How well do first-principles methods describe Cu2CoSiS4 (I-42m)?

### Lattice constant c
| source | value | notes |
|---|---|---|
| lab | 10.336 Å | 295 K, powder XRD |
| lab | 10.316 Å | X-ray powder diffraction |
| DFT-PBEsol | 10.34 Å | calculated |
| DFT-r2SCAN | 10.43 Å | calculated |